Simulation summary

Within PBEsol, AgCuAl [P3m1] (+2.25% shear strain between [1-100] and [11-20]) is found to have a theoretical bandgap of 0.00 eV. Within GFN1-xTB (tight binding), zinc-blende GaAs [F-43m] is found to have a volume per atom of 24.1 Å³/atom. When it is measured, the volume is 22.59 Å³/atom (diffraction).